According to hybrid DFT (HSE06), CsHg2Br4 (P1) has a calculated energy gap of 2.93 eV. At the hybrid DFT (HSE06) level, ZnGa2GeN4 (I-42m) shows a calculated energy gap of 3.00 eV. Experimentally, ZnGa2GeN4 (alloy, P63mc) has a band gap of 3.02 eV. According to DFT (r2SCAN), Ti2In2N (P63/mmc) has a calculated energy gap of 0.00 eV. According to hybrid DFT (HSE06), Cu2AlSe3 (Cc) has a calculated energy gap of 0.00 eV. At the r2SCAN+rVV10 level, Si2Se (P21212) shows a calculated energy gap of 0.20 eV. At the DFT (r2SCAN) level, LaPd (Cmcm) shows a calculated energy gap of 0.00 eV. At the DFT (r2SCAN) level, LaIrPdGe2 (P4/nmm) shows a calculated energy gap of 0.00 eV. At the hybrid DFT (HSE06) level, Cs3PdF5 (P4/mbm) shows a calculated energy gap of 4.72 eV.